Calculated properties

Crystal & Space group & Case & experiment & Theory & Remark & Result \\
\hline
Rb2PtI6 & Fm-3m, cubic & (111) facet, 6.4-Å-thick slab & bulk Rb2PtI6 (Fm-3m): optical gap = 1.33 eV (powder) & HSE06@PBE & - & calculated direct band gap 1.765 eV \\
WSTe & - & sheet & - & HSE & doubtful & EA 4.42 eV \\